DFT results

Q: What does PBE give for Mg₃Sn₂O₅ (space group I4/mmm, #139)?
A: The volume per atom is 15.1 Å³/atom.

Task: estimate the PET-OMAD-S (machine-learned potential) result for LiGeNbO₅ (space group Pnma, #62).
Answer: volume per atom 12.3 Å³/atom
As measured, LiGeNbO5 (Pnma) has a volume of 12.18 Å³/atom (diffraction).